Computed values

## TiWAlC (P-6m2), P-6m2-type order, 0% pairs of dissimilar atoms
PBE results
mean atomic volume: 13.6 Å³ per atom

## Ba3B2N4 (P212121), +2.4% equibiaxial strain in (001)
r²SCAN+D3(BJ) results
remark: doubtful
hole conductivity effective mass (directional harmonic mean): 4.880 m₀

## ordered WS1.5Se0.5 (Pmm2), +2% uniaxial strain parallel to [001]
GFN1-xTB (tight binding) results
total energy per atom referenced to zero strain: 3.968 meV atom⁻¹
uniaxial stress (tension positive): 3.567 GPa

## BaAl2 (P4/nmm)
PET-OMAD-S (machine-learned potential) results
bulk modulus B_0: 33 GPa

## Ca6NiAu7 (R-3)
PBE results
mean atomic volume: 23.0 Å³ per atom

## SbF3 (Fm-3m)
SevenNet-l3i5 (machine-learned potential) results
mean atomic volume: 11.5 Å³ per atom
experiment: SbF3 (Ama2): volume 16.76 Å³/atom (diffraction)

## MgHgZnS3 (P3m1)
MACE-MPA-0 (machine-learned potential) results
lowest optical phonon frequency at Γ (imaginary shown as negative): 35.86 cm⁻¹

## Ti3Pt3GeSi2 (P-6)
SevenNet-0 (machine-learned potential) results
elastic stiffness c44: 24.86 GPa

## Li2SrMgP2O8 (P-3)
PBE results
remark: doubtful
hole conductivity effective mass (directional harmonic mean): 5.834 m₀

## InAlPSb (Pmm2), +1.5% shear strain between [010] and [100]
PBE results
total energy per atom referenced to zero strain: 0.403 meV atom⁻¹
shear component of the stress tensor: 0.309 GPa

## Sn3Se4S2, ultrathin sheet
HSE06@PBE results
electron affinity χ: 4.98 eV

## CoNi2RhAl4 (Pmmm)
SevenNet-l3i5 (machine-learned potential) results
mean atomic volume: 12.5 Å³ per atom

## Ba3ZrTi2O9 (Cmm2)
PBEsol results
remark: doubtful
hole conductivity effective mass (directional harmonic mean): 1.174 m₀

## LaMnSi2 (Cmcm)
PBEsol results
magnetization M: 0.45 μB per atom
experiment: saturation moment per atom 0.45 μB (powder, 4.2 K, magnetisation extrapolated to infinite field)

## ZrTiGe2Si2 (F222), +0.75% equibiaxial strain in (001)
PET-OMat-S (machine-learned potential) results
total energy per atom referenced to zero strain: 1.268 meV atom⁻¹
avg. in-plane stress (+ = tension): 1.649 GPa

## ordered SnS0.5Se0.5 (Cm)
revPBE+SOC results
remark: doubtful: it includes the strain energy of another functional's geometry
formation enthalpy: -0.34 eV/atom

## ZrMoN2 (P-6m2), -2% biaxial strain in the (10-10) plane
PBEsol results
remark: doubtful
Fermi velocity averaged over the Fermi surface: 2.870 10⁵ m/s

## Co4MgGe (P-6m2), under 5 GPa
LDA results
electronic density of states near the Fermi level (within about 0.2 eV): 1.629 states/eV per atom
spin polarization ratio near the Fermi energy: -58.66 %
maximum spin magnetic moment on a single atom: 1.143 Bohr magnetons

## NaMg2BO3F2 (R32), at 5 GPa
PBEsol results
mean atomic volume: 11.3 Å³ per atom

## Ni3Co3Al2 (P-6m2)
PBEsol results
electronic density of states near the Fermi level (within about 0.2 eV): 1.217 states/eV per atom
spin polarization ratio near the Fermi energy: -75.33 %
maximum spin magnetic moment on a single atom: 1.247 Bohr magnetons

## Ga2InN3 (R3)
r2SCAN results
computed bandgap: 1.19 eV

## NaCl-type SnS
optB88-vdW results
longitudinal wave velocity of the polycrystalline aggregate: 4.385 km/s
transverse sound velocity v_t of the polycrystalline aggregate: 2.517 km/s
θ_D from elastic constants: 281.1 K
experiment: SnS (Pnma): longitudinal speed of sound 3715 m/s, or 3.715 km/s (ultrasonic pulse echo), transverse speed of sound 1701 m/s (ultrasonic pulse echo); SnS (phase not stated): Debye temperature 270 K (80 K)

## Zr2MoN3 (P-3m1)
PET-OMAD-S (machine-learned potential) results
formation enthalpy: -1.41 eV/atom

## ordered SrIn0.8Al0.2 (P4/mmm), same cell size and shape as Sr5Cd4Al
PBE results
electronic density of states near the Fermi level (within about 0.2 eV): 0.553 states/eV per atom

## YAlO3 (R3m)
MACE-MPA-0 (machine-learned potential) results
remark: without LO-TO splitting
highest optical phonon frequency at Γ: 740 cm⁻¹

## cubic NbC
r²SCAN+SOC results
mean atomic volume: 11.3 Å³ per atom
experiment: volume 11.16 Å³/atom (diffraction)

## Pt3PdGe2Si2 (Pm), ε = +1.6% along [100], all other strain components zero
r2SCAN results
mean nearest-neighbor separation: 2.440 Å
shortest Pd nearest-neighbour distance: 2.481 Å
maximum distance from Pd to its first-shell neighbors: 2.965 Å

## VSnSe4, ultrathin sheet, uniaxially strained in-plane by -2%, normal to a shortest lattice vector
WC results
remark: doubtful
magnetization M: 0.13 μB per atom

## MnNiTe2 (P-3m1)
LDA results
electronic density of states near the Fermi level (within about 0.2 eV): 0.699 states/eV per atom
Fermi velocity averaged over the Fermi surface: 3.609 10⁵ m/s
spin polarization ratio near the Fermi energy: -10.87 %
maximum spin magnetic moment on a single atom: 3.158 Bohr magnetons

## CdHgSeTe (P3m1)
PBEsol results
remark: doubtful
elastic stiffness c44: 11.35 GPa
Poisson's ratio (Voigt–Reuss–Hill average): 0.373
longitudinal wave velocity of the polycrystalline aggregate: 3.026 km/s
transverse sound velocity v_t of the polycrystalline aggregate: 1.363 km/s
θ_D from elastic constants: 145.0 K

## ZrNb2CN2 (P3m1)
SCAN results
remark: doubtful: it includes the strain energy of another functional's geometry
formation enthalpy: -1.21 eV/atom

## Pb2TiSnO6 (P4/mmm)
PBEsol results
hole conductivity effective mass (directional harmonic mean): 0.471 m₀